Computed values

tetragonal plumbous oxide by HSE06@PBE → calculated E_g^dir 3.234 eV; vs expt.: smallest direct gap = 2.84 eV (300 K, optical absorption)
ZnSO₄ (zinc(II) sulfate) (space group No. 216), under 1.5 GPa by PBE → m_e* 0.52 m₀
hexagonal-diamond germanium (space group No. 194) by PBE → stiffness matrix element C44 35.97 GPa
KTaO₃ (potassium metatantalate) (space group No. 221), -3% (001) biaxial strain by PET-OMat-S (machine-learned potential) → mean atomic volume 12.4 Å³ per atom; vs expt.: unstrained KTaO3 (Pm-3m): volume = 12.69 Å³/atom (298 K, diffraction)